## orthorhombic CdSnO3
MACE-MPA-0+D3(BJ) (machine-learned potential) results
formation energy: -1.7 eV per atom

## Mn2SeTe (P-6m2), -3.6% uniaxial strain along [0001]
PBE results
mean Fermi velocity: 3.067 10⁵ m/s
largest spin moment on one atom: 3.763 μB

## Zr2NiAuIn (Cmmm), +3.6% shear strain between [001] and [010]
PET-OMat-S (machine-learned potential) results
energy relative to the unstrained cell: 4.737 meV/atom
shear stress: 2.202 GPa

## Tl2PbSe3 (P-1), on the lattice of Tl2SnSe3
PBEsol results
mean distance to the nearest neighbour: 2.765 Å
mean distance from the Pb site to its 4 nearest neighbours: 2.973 Å

## orthorhombic NbV2WSi8 (Pmmm, orthorhombic)
PBE results
computed band gap: 0.0 eV

## trigonal Au3In2 (P-3m1, trigonal), +1% [11-20] uniaxial strain
PBE results
density of states within about 0.2 eV of the Fermi level: 0.295 states/eV per atom
energy relative to the unstrained cell: 0.073 meV/atom
uniaxial stress, positive in tension: 0.034 GPa

## Ba2BiTaO6 (C2/m), -0.5% biaxial strain in the (001) plane
PBEsol results
volume: 15 Å³ per atom

## orthorhombic Ca3Zn4As4 (Immm, orthorhombic)
MACE-MPA-0 (machine-learned potential) results
lowest optical phonon at the zone centre (negative if imaginary): -62.46 cm⁻¹

## YSn3 (Fm-3m)
RPBE results
density of states within about 0.2 eV of the Fermi level: 0.704 states/eV per atom
mean Fermi velocity: 6.155 10⁵ m/s

## tetragonal HgF (I4/mmm, tetragonal)
r²SCAN+D3(BJ) results
computed smallest direct gap: 2.722 eV

## orthorhombic ordered Sc0.8Al0.2N (Immm, orthorhombic), biaxial ε∥ = +1.5%, (001) plane
mBJ results
computed smallest direct gap: 1.718 eV

## rhombohedral Na2HCl (R-3m, rhombohedral), biaxial ε∥ = +1%, (0001) plane
PBEsol results
lattice constant a: 3.759 Å
lattice constant c: 18.19 Å
density: 1.845 g/cm³
mean distance to the nearest neighbour: 2.603 Å
shortest distance from H to its first shell of neighbours: 2.554 Å
longest distance from H to its first shell of neighbours: 2.554 Å

## high quartz (SiO2), biaxial ε∥ = +1.6%, (10-10) plane
PBE results
remark: doubtful
hole mass (harmonic mean over directions): 2.946 m_e
energy relative to the unstrained cell: 4.427 meV/atom

## WSeTe, nanosheet, biaxial in-plane strain ε = +3%
Stillinger-Weber (force field) results
energy relative to the unstrained cell: 22.59 meV/atom
mean in-plane stress, positive in tension: 3.367 N/m

## trigonal TaHfN (P31m, trigonal)
PBEsol results
volume: 14 Å³ per atom

## monoclinic ordered In0.4Ga0.2Al0.4Sb (Cm, monoclinic), -4.5% biaxial strain in (001), no Poisson relaxation
rSCAN results
hole mass (harmonic mean over directions): 0.154 m_e
energy relative to the unstrained cell: 52.32 meV/atom
mean in-plane stress, positive in tension: -6.469 GPa

## rhombohedral InAl2P3 (R3, rhombohedral), at the lattice parameters of InGa2P3
PBE results
mean distance to the nearest neighbour: 2.413 Å
mean distance from the Al site to its 4 nearest neighbours: 2.406 Å

## orthorhombic Co2FeAl (Cmmm, orthorhombic), Cmmm-type order, 50% pairs of dissimilar atoms
PBE results
magnetic moment: 1.2 μB per atom
experiment: Co2FeAl (L2_1 Heusler, partly disordered, Fm-3m): saturation moment per atom = 1.323 μB (SQUID magnetometry)

## monoclinic MnCl2 (C2/m, monoclinic)
LDA+U results
largest spin moment on one atom: 4.584 μB

## PtPdNi2 (Cm), spins ferromagnetic
LDA results
magnetic moment: 0.5 μB per atom

## tetragonal Au2InSb (P4/mmm, tetragonal)
PBEsol results
formation energy: 0.0 eV per atom

## rocksalt LiCl, biaxial ε∥ = +2%, (001) plane
HSE06 results
computed smallest direct gap: 7.773 eV
experiment: unstrained LiCl (Fm-3m): band gap = 9.4 eV

## monoclinic In3Al3Sb3PAs2 (Cm, monoclinic), 1.5 GPa
PBEsol results
lattice constant a: 15.85 Å
lattice constant b: 4.223 Å
lattice constant c: 10.12 Å
density: 4.954 g/cm³
mean distance to the nearest neighbour: 2.543 Å
shortest distance from Al to its first shell of neighbours: 2.393 Å

## monoclinic PdPt3Ge4 (Pm, monoclinic)
r2SCAN results
volume: 16 Å³ per atom